Simulation summary

compound	symmetry	theory	calculated Eg [eV]	measured
Sr5ZrTi4O15	R-3m	HSE06 hybrid DFT	3.54	SrTi0.8Zr0.2O3 (alloy, Pm-3m): band gap 3.19 eV (nanostructure, UV-visible absorption onset)
GaAlSb2	I-42d	HSEsol	1.41	-
OsSn	P2_13	HSE06 hybrid DFT	0.59	-
Sr3Pd2	I4/mmm	r²SCAN+rVV10	0.00	-
MgIn2N2	R-3m	evGW0	1.04	-
K2VS2F	P2/m	HSE06 hybrid DFT	1.99	-
In2MoO6	P4_2/mnm	DD-RSH-CAM with spin-orbit coupling	3.11	-
In2Sb2C4N2H16Se7	C2/c	HSE06 hybrid DFT	3.00	-
NaCl-type cadmium sulphide	-	r2SCAN meta-GGA	0.75	CdS (phase not stated): band gap 2.4 eV (bulk macrocrystals)
Sn5Se7	P2_1/m	r2SCAN meta-GGA	0.47	-
Cu2HgSiTe2Se2	C2	HSE06 hybrid DFT	0.84	-
yttrium oxyhydroxide (YO(OH))	P2_1/m	HSE06 hybrid DFT	5.79	-
BaSrPb2O6	Pmc2_1	r2SCAN meta-GGA	0.79	-
InGa3Se4	P6_3mc	HSE06 hybrid DFT	1.55	-
In2AlP3	I-4m2	HSE06 hybrid DFT	2.10	-
iron mononitride (FeN)	F-43m	r2SCAN meta-GGA	0.12	-
tetragonal silver thiogallate	-	DD-RSH-CAM with spin-orbit coupling	2.78	band gap 2.75 eV (298 K)
Sn2IF3	C222_1	HSE06 hybrid DFT	3.39	-
Zr4InSn7	I-4m2	r2SCAN meta-GGA	0.00	-
tricalcium aluminate (Ca3Al2O6)	R-3	PBE0	5.65	-
Rb3AuPb4	Pmmn	HSE06 hybrid DFT	0.67	-
Mg3ZnS4	P-43m	DD-r²SCANH with spin-orbit coupling	5.08	-
Hf2CoAl8	P4/mmm	r2SCAN meta-GGA	0.00	-
zinc-blende ZnSe	-	DD-r²SCANH with spin-orbit coupling	2.75	band gap 2.58 eV (298 K, direct)